First-principles data

Crystal & Symmetry & Case & Functional & Remark & Result & measured \\
\hline
LaCo$_{3}$Pt$_{2}$ & P6/mmm & - & r²SCAN & the magnetic order is undecided & largest local moment 2.02 μ_B; J$_{s}$ 0.67 T; magnitude of the spin polarisation P at the Fermi energy 65 %; lowest energy among non-FM spin configurations, referenced to FM 0.0 meV per magnetic atom & - \\
Li$_{2}$AgSb & F$\bar{4}$3m & - & r2SCAN+rVV10 & - & mean atomic volume 17.8 A^3/atom & volume = 17.83 Å³/atom (diffraction) \\
Sc$_{2}$TeS & R$\bar{3}$m & (10$\bar{1}$4) face & r²SCAN & - & vacuum work function 3.00 eV & - \\
Cs$_{8}$La$_{10}$N$_{2}$S$_{17}$ & Cm & - & r²SCAN & - & ΔH$_{f}$ -2.08 eV atom⁻¹ & - \\
La6Cu5Sb8 & I-4 & - & r²SCAN & - & net spin moment 0.00 Bohr magnetons per atom & - \\
CsAc$_{2}$CuTeSe$_{3}$ & Cmcm & - & r2SCAN+rVV10 & - & ΔH$_{f}$ -1.74 eV atom⁻¹ & - \\
Ti$_{4}$GeN$_{3}$ & R$\bar{3}$m & - & PBEsol & - & ΔH$_{f}$ -1.60 eV atom⁻¹ & - \\
Pd2CuAg & P4/mmm & (001) surface & r2SCAN+rVV10 & - & surface formation energy 1.71 J/m2 & - \\
BSe & P6$_{3}$mc & - & G0W0@r2SCAN, before the exciton & - & calculated G₀W₀ quasiparticle gap (excitonic effects neglected) 2.92 eV & - \\
IrGa$_{2}$ & Fm$\bar{3}$m & (111) face & r²SCAN & - & surface formation energy 1.02 J/m2 & - \\
Zr$_{3}$MoN$_{6}$ & Ia$\bar{3}$ & - & r²SCAN & - & ΔH$_{f}$ -1.31 eV atom⁻¹ & - \\
HfRe & Fd$\bar{3}$m & - & PBEsol & - & ΔH$_{f}$ -0.11 eV atom⁻¹ & - \\
KBa7Hf8N16 & R-3m & - & r²SCAN & - & mean atomic volume 15.5 A^3/atom & - \\
Li7Ga3C18 & P3m1 & - & r2SCAN+rVV10 & - & ⟨γ⟩_Wulff 0.53 J/m2; surface area fraction of the dominant form on the equilibrium crystal shape 85 %; flatness of the equilibrium crystal habit 10.03; elongation of the equilibrium crystal shape 1; sphericity of the Wulff shape 0.43 & - \\
ScNb$_{2}$Al$_{3}$ & Cmmm & (010) face & r²SCAN & - & surface formation energy 1.48 J/m2 & - \\
Mg$_{24}$CrV$_{5}$O$_{30}$ & C2/m & - & r2SCAN+U & - & mean atomic volume 9.5 A^3/atom & - \\
Sr2Cu2Al & Immm & - & r²SCAN & - & G-modulus 20 GPa; E 50 GPa & - \\
Sc2S3-type Lu$_{2}$Se$_{3}$ & - & (010) face & the study of adsorption in HSE06 (starting from r2SCAN's structures) & - & DFT-HSE06 adsorption energy of atomic oxygen 1.26 eV; DFT-HSE06 adsorption energy of atomic sulfur 0.00 eV; HSE06 adsorption energy difference ΔE_O* − ΔE_S* 1.26 eV & - \\
GaTiO3F & P42/m & - & r²SCAN & - & G-modulus 80 GPa; E 207 GPa & - \\
inverse Heusler Fe$_{2}$CoGa & - & - & r²SCAN & - & net spin moment 1.60 Bohr magnetons per atom & Fe2CoGa (L2_1, Fm-3m): saturation moment per atom = 1.27 μB \\
MgPt$_{4}$P & P4/mmm & - & r²SCAN & - & mean atomic volume 16.6 A^3/atom & - \\
SrCa6Zn8Os(CO3)16 & R-3 & - & r²SCAN & - & net spin moment 0.00 Bohr magnetons per atom & - \\
LiSrAlN2 & P21/c & - & an estimate of Ce³⁺'s light (r2SCAN+U ΔSCF and a learned potential's force constants) & - & Ce(III) luminescence Stokes shift (est.) 0.30 eV; estimated FWHM of each of the two Ce³⁺ emission bands at 300 K 229 meV & - \\
PbZr2O6 & Pc & - & HSE06 & - & calculated bandgap energy 2.22 eV & - \\
Sc$_{5}$N$_{4}$ & R$\bar{3}$m & (10$\bar{1}$7) face & r2SCAN+rVV10 & - & vacuum work function 2.90 eV & - \\
Pt15MoS16 & C2/m & - & r²SCAN & - & ρ 10.57 g/cm^3; E$_{compound}$ − E$_{competing}$ phases 119 meV/atom; atomisation energy per atom 4.77 eV atom⁻¹ & - \\
HfO2 & Pbca & - & r²SCAN & - & compression modulus 225 GPa & bulk modulus = 220 GPa (at room temperature, by x-ray diffraction under pressure) \\
In$_{6}$Zr$_{9}$N$_{13}$ & R3m & - & r²SCAN & - & net spin moment 0.00 Bohr magnetons per atom & - \\
LiMg2Pt & Fm-3m & - & r²SCAN & - & mean atomic volume 16.2 A^3/atom & - \\
Mn$_{9}$Ag$_{2}$Al$_{5}$ & P4mm & - & r²SCAN & the magnetic order is undecided & net spin moment 0.59 Bohr magnetons per atom & - \\
Hg$_{3}$Ga$_{2}$S$_{6}$ & C2 & spin-restricted & r²SCAN & - & ρ 5.76 g/cm^3; atomisation energy per atom 2.72 eV atom⁻¹ & - \\
Pt$_{2}$CuIn & P4/mmm & (111) face & r²SCAN & - & surface formation energy 1.34 J/m2 & - \\